First-principles data

TaIr7 in Fm-3m, No. 225 was studied in rSCAN, where its energy of formation equals -0.32 eV per atom.
Within LAK, cubic perovskite BaFeO3 is found to have a calculated band gap of 0.00 eV.
Within PET-MAD-S 1.6 (machine-learned potential), ScPdSi in P63/mmc, No. 194 is found to have an elastic constant C44 of 63.54 GPa, a Poisson's ratio (Hill average) of 0.270, a longitudinal speed of sound in a polycrystal of 5.880 km/s, a transverse speed of sound in a polycrystal of 3.303 km/s and an elastic Debye temperature of 429.9 K. Experiment gives ScPdSi (orthorhombic TiNiSi type, Pnma) a Debye temperature of 354 K (calorimetric, heat capacity).
CdMg7O8 in P3m1, No. 156 was studied in HSE06, where its calculated smallest direct gap equals 4.250 eV.
Heusler TiRu2Ga in Fm-3m, No. 225 was studied in TM, where its volume equals 13.9 Å³ per atom.
CuAl4InO8 in R3m, No. 160 (on the lattice of CuAl4GaO8) was studied in HSEsol, where its lowest optical phonon at the zone centre (negative if imaginary) equals 108.1 cm⁻¹.
Pb5Sn2S5Se2 in R3m, No. 160 was studied in LC-ωPBE+SOC, where its calculated smallest direct gap equals 3.436 eV.
Within PBEsol, Ba4Sr2ZrO8 in I4/mmm, No. 139 is found to have a static permittivity of 38.5.
Mg2As2S4BrCl in Cm, No. 8 (on the lattice of Mg2Sb2S4BrCl) was studied in r²SCAN (remark: without LO-TO splitting), where its top optical phonon equals 387 cm⁻¹.
Within HSEsol, Hg2Be3S5 in R3m, No. 160 is found to have a volume of 18.0 Å³ per atom.
Within PBEsol, Cs2K2NaLi3Te4 in Fmm2, No. 42 is found to have an energy of formation of -1.04 eV per atom.
Cu2CaGeTe4 in I-42m was studied in HSE06, where its calculated smallest direct gap equals 1.613 eV.